{"compound": "tetragonal Au2InBi", "space_group": "P4/mmm", "method": "HSE", "formation energy [eV/atom]": -0.03}
{"compound": "Mg2Cd6S7Se", "space_group": "P3m1", "method": "DFT-LDA", "remark": "doubtful: it includes the strain energy of another functional's geometry", "formation energy [eV/atom]": -0.85}
{"compound": "cubic Mn2CuPb", "space_group": "F-43m", "method": "PET-OMat-S (machine-learned potential)", "formation energy [eV/atom]": 0.50}
{"compound": "NaErO2", "space_group": "I41/amd", "method": "MACE-MPA-0 (machine-learned potential)", "formation energy [eV/atom]": -2.97}
{"compound": "cubic TiS2", "space_group": "Fd-3m", "method": "DFT-LDA", "formation energy [eV/atom]": -1.45, "experimental value": "TiS2 (hexagonal, P-3m1): formation enthalpy = -407.1 kJ/mol (298 K)"}
{"compound": "monoclinic C6H2Cl2Te4", "space_group": "P21/c", "method": "r2SCAN+D3(BJ)", "remark": "doubtful: it includes the strain energy of another functional's geometry", "formation energy [eV/atom]": 0.31}
{"compound": "monoclinic SrSnP2O8", "space_group": "C2/m", "method": "SevenNet-l3i5 (machine-learned potential)", "formation energy [eV/atom]": -2.36}
{"compound": "rhombohedral Co2In3Ni2", "space_group": "R3m", "method": "r²SCAN", "remark": "doubtful: it includes the strain energy of another functional's geometry", "formation energy [eV/atom]": 0.41}
{"compound": "monoclinic Mo2As2P", "space_group": "Cm", "method": "r²SCAN", "formation energy [eV/atom]": -0.37}
{"compound": "tetragonal MgY3Al2", "space_group": "P4/mmm", "method": "HSE", "formation energy [eV/atom]": -0.39}
{"compound": "orthorhombic Ca2Zn4AlGa3", "space_group": "C222", "method": "PET-OMat-S (machine-learned potential)", "formation energy [eV/atom]": -0.31}
{"compound": "monoclinic AgBiTe", "space_group": "C2/c", "method": "DFT-LDA", "remark": "doubtful: it relaxed to a cell whose proportions differ from the given one's by over 8%", "formation energy [eV/atom]": 0.04}
{"compound": "monoclinic GaSb", "space_group": "P2/m", "method": "MACE-MPA-0 (machine-learned potential)", "formation energy [eV/atom]": 0.09, "experimental value": "GaSb (F-43m): formation enthalpy = -41.8 kJ/mol (298 K)"}
{"compound": "Hf2Nb3Te4", "space_group": "Cm", "method": "HSE", "remark": "doubtful: it includes the strain energy of another functional's geometry", "formation energy [eV/atom]": -0.66}
{"compound": "trigonal MoIr3Si5", "space_group": "P3m1", "method": "DFT-LDA", "remark": "doubtful: it includes the strain energy of another functional's geometry", "formation energy [eV/atom]": -0.47}
{"compound": "tetragonal Nb3Te2", "space_group": "I4/mmm", "method": "r2SCAN+D3(BJ)", "formation energy [eV/atom]": -0.41}
{"compound": "orthorhombic Rh3AgCu2Al2", "space_group": "Pmmm", "method": "MACE-MPA-0 (machine-learned potential)", "formation energy [eV/atom]": -0.44}
{"compound": "SrCuInS3", "space_group": "Cmcm", "method": "DFT-LDA", "remark": "doubtful: it includes the strain energy of another functional's geometry", "formation energy [eV/atom]": -1.17}
{"compound": "B2 VRu", "system": "initial structure: P4/mmm", "method": "r²SCAN", "formation energy [eV/atom]": -0.29}
{"compound": "Ba3CaHf2S8", "space_group": "P-3m1", "method": "GGA-PBEsol", "formation energy [eV/atom]": -1.78}
{"compound": "monoclinic W4Ir3RhCo2", "space_group": "C2", "method": "rMS-RPBEl", "remark": "doubtful: it includes the strain energy of another functional's geometry", "formation energy [eV/atom]": -0.11}
{"compound": "RbAuCl4", "space_group": "C2/c", "method": "SCAN+rVV10", "remark": "doubtful: it includes the strain energy of another functional's geometry", "formation energy [eV/atom]": -1.19, "experimental value": "formation enthalpy = -614 kJ/mol (isoperibol solution calorimetry)"}
{"compound": "monoclinic GeSi4C5", "space_group": "Cm", "method": "r²SCAN", "formation energy [eV/atom]": -0.22}
{"compound": "tetragonal Au2AlBO4", "space_group": "I-4", "method": "r²SCAN", "formation energy [eV/atom]": -1.55}
{"compound": "triclinic TaVZr2Se8", "space_group": "P-1", "method": "HSE", "remark": "doubtful: it includes the strain energy of another functional's geometry", "formation energy [eV/atom]": -1.24}
{"compound": "monoclinic AsPTe3", "space_group": "C2/m", "method": "r2SCAN+D3(BJ)", "formation energy [eV/atom]": 0.11}
{"compound": "monoclinic Sc2TaNbN4O2", "space_group": "Pm", "method": "r²SCAN", "formation energy [eV/atom]": -2.03}
{"compound": "RbIrSbO6", "space_group": "P312", "method": "MACE-MPA-0 (machine-learned potential)", "formation energy [eV/atom]": -1.32}
{"compound": "hexagonal MnCo3", "space_group": "P-6m2", "method": "r²SCAN", "remark": "doubtful", "formation energy [eV/atom]": 0.10}
{"compound": "tetragonal Fe4Ni2GaGe", "space_group": "P-4m2", "method": "MACE-MPA-0 (machine-learned potential)", "formation energy [eV/atom]": -0.12}
{"compound": "tetragonal TiCoNiAl", "space_group": "P4222", "method": "PET-OMat-S (machine-learned potential)", "formation energy [eV/atom]": -0.51}
{"compound": "tetragonal Sr4As2O", "space_group": "I4mm", "method": "WC", "remark": "doubtful: it includes the strain energy of another functional's geometry", "formation energy [eV/atom]": -1.65}